First-principles data

CsKO [F-43m] by r2SCAN → ε(0) 11.9
intermetallic ScGa₂Al₃ [No. 123] by r2SCAN → ρ_calc 4.35 g/cm^3, E_coh 3.67 eV/atom, D(EF) 0.431 per eV per atom
actinium carbide (AcC₆) [No. 191] by PBEsol → ΔHf -0.13 eV/atom
potassium indium sulfide (KInS₂) [No. 166] by G₀W₀@r2SCAN (with r2SCAN's spin-orbit coupling added) → calculated smallest direct gap from G0W0 with spin-orbit coupling 3.40 eV, calculated difference between the direct and fundamental band gaps (G0W0+SOC) 0.15 eV
beryllium titanium nitride (Be₃Ti₂N₄) [No. 187] by r2SCAN+rVV10 → net magnetization 0.00 Bohr magnetons per atom
zircon ThGeO₄ by r2SCAN → ε(0) 13.7
NaMoO₂(PO₄) [No. 14] by r2SCAN, of the electrons alone, at long wavelengths → index of refraction (n) 1.795, birefringence δ 0.134
AgCrGeS₄ [No. 12] by r2SCAN → ΔHf -0.57 eV/atom
ThTe2I2 [C2/m] by vdW-DF3-opt2 → ΔHf -0.99 eV/atom
Ti2CO [R-3m] by linear response in PBEsol → electron-phonon coupling constant λ 0.41
Na₅As₂H [No. 36] by r2SCAN → net magnetization 0.00 Bohr magnetons per atom
lithium tantalum oxide (Li₃TaO₄) [No. 12] by r2SCAN+rVV10 → V/N 10.6 Å^3/atom; vs expt.: Li3TaO4 (C2/c): volume = 9.43 Å³/atom (293 K, diffraction)
RhPS [No. 29] by r2SCAN (remark: without LO-TO splitting) → top zone-centre optical mode 469 cm-1
LaTcSi3 [I4mm] by PBEsol, quasi-harmonic to first order → orientationally averaged linear TEC α at T = 300 K (GGA-PBEsol) 8.5 ppm/K, average αL (PBEsol, 300–1000 K) 9.2 ppm/K, PBEsol Grüneisen parameter γ at 300 K 1.37
cesium lithium molybdenum oxide (CsLiMoO₄) [No. 146] by r2SCAN+rVV10 → largest e33 over all crystal orientations 0.38 C m⁻², hydrostatic piezoelectric coefficient dh 7.9 pC/N, minimum principal piezoelectric strain coefficient for a field along the polar axis -7.2 pC/N
GaSeBr [No. 14] by rev-vdW-DF2 → V/N 28.0 Å^3/atom
cesium bismuth rhenium oxide (Cs₂BiReO₆) [No. 2] by PBE0 → Eg^PBE0 3.18 eV
SrCa₂(O₂)₃ [No. 5] by r2SCAN → strongest IR peak position 256 cm-1, integrated intensity of the strongest infrared band 651 km/mol per formula unit, total IR intensity per unit volume 22.22 km/mol per Å³, ratio of strongest-line to total infrared intensity (I_max/I_tot) 24 %, ω_max(Γ) without LO-TO splitting 897 cm-1
zirconium titanium telluride (Zr₅TiTe₂) [No. 5] by r2SCAN → RMS Fermi velocity vF,rms 1.51 10⁵ m/s
lithium silver hydride (Li₃Ag₃H₂) [No. 166] by r2SCAN, for the best-conducting or the mean polarisation → energy of the lowest-lying plasmon mode for the most conducting or the mean polarization 3.20 eV
potassium lanthanum tantalum oxide (KLa₂Ta₃O₁₁) [No. 150] by r2SCAN → ρ_calc 7.39 g/cm^3, E_coh 7.00 eV/atom
intermetallic Ba₃Au₂ [No. 127] by a learned potential, harmonic, on a structure that the potential relaxed and DFT didn't → MLIP-predicted lowest ω_opt(Γ) (< 0 if imaginary) 40 cm-1, highest Γ-point phonon frequency without LO-TO splitting (machine-learning potential) 103 cm-1, lowest cell-doubling zone-boundary phonon frequency (MLIP, imaginary modes shown as negative) 24 cm-1, wavenumber of the largest imaginary mode from a machine-learned force field (written as negative, 0 if absent) 0 cm-1, maximum phonon frequency (machine-learning potential) 103 cm-1, average phonon frequency from a machine-learning interatomic potential 62 cm-1
potassium copper zinc sulfide (KCuZnS₂) [No. 119] by r2SCAN+rVV10 → calculated Kane energy at the minimum direct band gap 1.60 eV
In₂GaAsSe₃ [No. 156] by HSE06+D3 → net magnetization 0.00 Bohr magnetons per atom